DFT results

We ran GGA-PBEsol on Mo2Zn (space group #164) and found that its volume is 15 Å³/atom.
When TaFeGe (space group Pnma) is calculated with MACE-MPA-0 (machine-learned potential), the volume is 14 Å³/atom.
We ran GGA-PBEsol on TaWMo3 (space group #8) and found that its volume is 16 Å³/atom.
As measured, K2S3 (Cmc21) has a volume of 27.08 Å³/atom (diffraction). When K2S3 (space group #36) is calculated with HSE, the volume is 28 Å³/atom.
We ran r2SCAN+D3(BJ)-ATM on Mg4Pt2Ga3 (space group #12) and found that its volume is 18 Å³/atom.
When Re6Fe6Al3Ga (space group #42) is calculated with r²SCAN, the volume is 13 Å³/atom.
When tetragonal CePdAl3 is calculated with r2SCAN+D3(BJ), the volume is 19 Å³/atom.
We ran HSE06+D3 on TeP2O6F2 (space group P-3) and found that its volume is 15 Å³/atom.